According to PBEsol, LiBiHf2O6 [P4/mmm] has a calculated band gap Eg of 1.80 eV. At the PBEsol level, ordered Ta0.5Nb0.5As0.5P0.5 [Imm2] ((001) biaxial strain, ε = +0.8%) shows a near-Fermi-level density of states (DOS, window half-width ≈ 0.2 eV) of 0.183 states/eV per atom. According to PET-OMAD-S (machine-learned potential), ordered InP0.5Sb0.5 [P-4m2] (remark: without LO-TO splitting) has a highest Γ-point phonon frequency of 281 cm^-1. According to PET-MAD-S 1.6 (machine-learned potential), ordered InP0.25As0.25Sb0.5 [R3m] ((0001) biaxial strain, ε = -1.5%) has an average volume per atom of 30.2 A^3/atom. According to PBEsol, Fe5Co3PtNi [Amm2] ((001) biaxial strain, ε = +2%) has a calculated band gap Eg of 0.00 eV. According to PBEsol, Ta2Mo [Fmmm] has a softest optical mode frequency at q = 0 (negative if unstable) of 103.5 cm^-1. According to BLYP, Ba2HgB2O6 [R-3m] has a directionally averaged hole effective mass (harmonic mean) of 1.484 mₑ. At the SevenNet-l3i5 (machine-learned potential) level, Co3PdSi4 [R3] shows an elastic stiffness coefficient c44 of 45.37 GPa, a νH of 0.391, a longitudinal sound speed in the polycrystalline material of 6.375 km s⁻¹, a polycrystalline shear wave velocity of 2.697 km s⁻¹ and a θD from the mean sound velocity of 399.3 K. According to LDA, Hf2Zr2Ti3N7 [R3m] (-0.75% biaxial strain in the (0001) plane) has a near-Fermi-level density of states (DOS, window half-width ≈ 0.4 eV) of 0.343 states/eV per atom, a strain-induced change in total energy of 1.938 meV atom⁻¹ and a mean in-plane stress σ∥ (positive = tensile) of -3.899 GPa. At the GFN1-xTB (tight binding) level, ordered Sn0.375Ge0.625 [P3m1] (+2.25% uniaxial strain parallel to [11-20]) shows an average volume per atom of 27.5 A^3/atom. At the PBEsol+U level, titanium orthosilicate (TiSiO4) [F-43m] shows an average volume per atom of 20.7 A^3/atom. At the PET-OMat-S (machine-learned potential) level, TaVS5 [Pm] (P = 3 GPa) shows an average volume per atom of 20.2 A^3/atom. According to LDA, fluorite calcium fluoride has a calculated Eg^dir of 7.332 eV. Experimentally, it has a smallest direct gap of 12.1 eV (far-UV reflectance). At the GW (G0W0 from PBEsol) level, BaSn3O4 [Cm] shows a calculated band gap Eg of 1.20 eV. According to PBEsol, smithsonite (zinc carbonate) [R-3c] has an average volume per atom of 9.3 A^3/atom. When it is measured, the volume is 9.39 Å³/atom (diffraction). According to AM05, B1 indium nitride (remark: doubtful: the gap is so narrow that the bands may be crossed or inverted) has a calculated band gap Eg of 0.06 eV. Experimentally, InN (phase not stated) has a band gap of 0.7 eV (298 K, low doping, approximate). According to r2SCAN, β-tin has an average volume per atom of 27.6 A^3/atom. Experiment gives it a volume of 27.06 Å³/atom (298 K, diffraction). According to PBE, YIn3N4 [Cmmm] has an E_f of -0.20 eV atom⁻¹. According to r2SCAN, WV3O8 [C2/m] has a crystal density of 6.196 g/cm3, a nearest-neighbor distance averaged over all atoms of 1.932 Å, a unit-cell parameter a of 9.248 Å, a unit-cell edge length b of 5.833 Å, a lattice parameter c of 4.618 Å and a β (conventional cell) of 90.90 °. At the PBEsol level, a 2D form of ordered Bi2Te1.5Se1.5 shows an E_vac − E_CBM of 4.89 eV. According to PBEsol, ordered Sc0.5Al0.5N [R-3m] ((10-10) biaxial strain, ε = +1%) (remark: doubtful) has an electron effective mass of 0.36 mₑ. At the PBE level, SnWO5 [Pmn2_1] (+0.8% uniaxial strain parallel to [001]) shows a calculated band gap Eg of 0.92 eV. According to PBE, ordered YTa0.5Nb0.5O4 [C2] ((001) biaxial strain, ε = +1%) has a directionally averaged hole effective mass (harmonic mean) of 1.869 mₑ. According to PBEsol, 2H-WSSe [P63mc] has a calculated band gap Eg of 0.76 eV. Measurements on WSSe (P3m1) find an optical gap of 1.84 eV (film, 1 layer, photoluminescence band centre). According to PBE, Ge3Si13 [Cm] (-2% uniaxial strain along [100]) has a directionally averaged hole effective mass (harmonic mean) of 0.202 mₑ, a strain-induced change in total energy of 4.315 meV atom⁻¹ and a uniaxial stress (+ tensile, − compressive) of -3.321 GPa. At the PBEsol level, NiCo2S4 [Fd-3m] (+1.5% uniaxial strain along [001]) shows an average volume per atom of 14.0 A^3/atom. According to r2SCAN, RbTe2Se6 [R-3m] (P = 3 GPa) has an average volume per atom of 31.8 A^3/atom. According to r2SCAN, ordered Al0.5Ga0.5Sb0.5As0.5 [Cm] has a crystal density of 4.686 g/cm3, a nearest-neighbor distance averaged over all atoms of 2.512 Å, a unit-cell parameter a of 13.91 Å, a unit-cell edge length b of 4.188 Å, a lattice parameter c of 7.249 Å and a β (conventional cell) of 100.0 °. At the GFN1-xTB (tight binding) level, 3R-MoSe2 [R3m] (-3% biaxial strain in the (0001) plane) (remark: doubtful: it relaxed to a cell whose proportions differ from the given one's by over 8%) shows a strain-induced change in total energy of 18.39 meV atom⁻¹ and a mean in-plane stress σ∥ (positive = tensile) of -5.108 GPa. According to PET-OMat-S (machine-learned potential), FeRh2Pd [P4mm] has an E_f of 0.00 eV atom⁻¹. According to PW91, Hf4TiCN4 [R3m] (+1.5% uniaxial strain along [11-20]) has a near-Fermi-level density of states (DOS, window half-width ≈ 0.2 eV) of 0.297 states/eV per atom. According to revPBE, TiScAl2O6 [R3] (remark: doubtful: it includes the strain energy of another functional's geometry) has an E_f of -2.83 eV atom⁻¹.